{"compound": "Hg4ZnTe5", "space_group": "Imm2", "method": "PET-OMat-S+D3(BJ) (machine-learned potential)", "enthalpy of formation [eV per atom]": -0.14}
{"compound": "MgCd3Cu8", "space_group": "P-4m2", "method": "r²SCAN", "calculated Eg [eV]": 0.00}
{"compound": "Ga3AsSb2", "space_group": "P3m1", "method": "GGA-PBE", "unit-cell parameter a [Å]": 4.292, "c-axis length [Å]": 10.50}
{"compound": "MoSi", "space_group": "P213", "system": "Bi substituting for Si, 12.5% Bi", "method": "LDA", "density of electronic states g(E) within roughly 0.4 eV on either side of the Fermi level [states/eV per atom]": 0.607}
{"compound": "Cu2Al3", "space_group": "P-3m1", "method": "GGA-PBEsol", "cell volume per atom [A^3/atom]": 14.5}
{"compound": "TaMoN2", "space_group": "P-3m1", "system": "(10-10) slab, 9.9-Å-thick slab", "method": "rev-vdW-DF2", "remark": "doubtful: it includes the strain energy of another functional's geometry", "γ_surf [J m-2]": 2.42}
{"compound": "TaSi3C4", "space_group": "P-43m", "method": "BLYP", "remark": "doubtful: it includes the strain energy of another functional's geometry", "enthalpy of formation [eV per atom]": 0.04}
{"compound": "Sc3In2N5", "space_group": "C2/m", "system": "(100) surface, 14.0 Å film", "method": "LDA", "calculated direct band gap [eV]": 0.353}
{"compound": "zinc-blende SiGe", "space_group": "F-43m", "system": "(110) surface, 7.9 Å film, hydrogen-capped", "method": "PET-OMat-S (machine-learned potential)", "surface energy γ relative to the bulk crystal and gas-phase H2 [J m-2]": 0.158}
{"compound": "Cs2SnBr2I4", "space_group": "Imm2", "method": "GGA-PBEsol", "remark": "without LO-TO splitting", "highest phonon wavenumber at q = 0 (without LO–TO splitting) [cm⁻¹]": 186}
{"compound": "RuNbO4", "space_group": "Cmmm", "method": "GGA-PBE", "density of electronic states g(E) within roughly 0.2 eV on either side of the Fermi level [states/eV per atom]": 0.680}
{"compound": "molybdenum diarsenide (MoAs2)", "space_group": "C2/m", "system": "(100) slab, 7.9-Å-thick slab", "method": "GGA-PBEsol", "workfunction [eV]": 4.57}
{"compound": "Ga2AlN2P", "space_group": "Cm", "system": "Sn_P center (site 1 of 2), substitution level 1/6", "method": "LDA", "calculated energy of the lowest unoccupied state relative to the highest occupied state [eV]": 0.000}
{"compound": "GaAlAsSb", "space_group": "P3m1", "system": "(11-20) surface, 6.3 Å film", "method": "GGA-PBE", "valence band maximum below the vacuum level [eV]": 5.05}
{"compound": "HfZrTi2O8", "space_group": "Cm", "method": "MACE-MPA-0+D3(BJ) (machine-learned potential)", "enthalpy of formation [eV per atom]": -3.41}
{"compound": "TiTaNbC3", "space_group": "Imm2", "method": "MACE-MPA-0 (machine-learned potential)", "Hill-averaged shear modulus GH [GPa]": 209.0, "Young's modulus (Voigt–Reuss–Hill average) [GPa]": 515.6}
{"compound": "rhombohedral antimony", "method": "LDA", "cell volume per atom [A^3/atom]": 29.4, "lab value": "volume 30.14 Å³/atom (diffraction)"}
{"compound": "GeSiC", "space_group": "P3m1", "system": "(11-20) surface, 8.3 Å film", "method": "GGA-PBEsol", "density of electronic states g(E) within roughly 0.2 eV on either side of the Fermi level [states/eV per atom]": 0.325}
{"compound": "Ag2CuSn", "space_group": "Pmn2_1", "system": "(100) slab, 9.2-Å-thick slab", "method": "GGA-PBEsol", "average distance from each atom to its closest neighbor [Å]": 2.765, "geometric slab thickness excluding atomic radii [Å]": 7.126, "shortest interatomic distance [Å]": 2.666}
{"compound": "A-type Y2O3", "space_group": "P-3m1", "system": "(11-20) surface, 3.7 Å film", "method": "GGA-PBEsol", "valence band maximum below the vacuum level [eV]": 4.67}
{"compound": "TiNbW2Al12", "space_group": "I4/mmm", "method": "r²SCAN", "density of electronic states g(E) within roughly 0.4 eV on either side of the Fermi level [states/eV per atom]": 0.267, "E_mix (ref. TiWAl6 and NbWAl6, both P4/mmm) [meV/atom]": -4.333}
{"compound": "monoclinic Cu2GeS3", "space_group": "Cc", "system": "(010) surface, 11.3 Å film", "method": "B3LYP", "calculated Eg [eV]": 1.61, "lab value": "bulk Cu2GeS3 (Cc): band gap 1.59 eV (exciton photoluminescence)"}
{"compound": "PbSi2C3", "space_group": "P6_3mc", "system": "neutral V_Pb center, calculated in a cell of 36 atoms", "method": "BLYP", "remark": "doubtful: the moment doesn't fit the electron count, so bands are partly filled on this k-mesh", "total spin magnetic moment of the cell [μB]": 0.890, "largest local spin magnetic moment μ_spin [μB]": 0.667}
{"compound": "β-InGaO3", "system": "(100) slab, 6.4-Å-thick slab", "method": "HSE06@PBE", "CBM depth below vacuum [eV]": 4.48}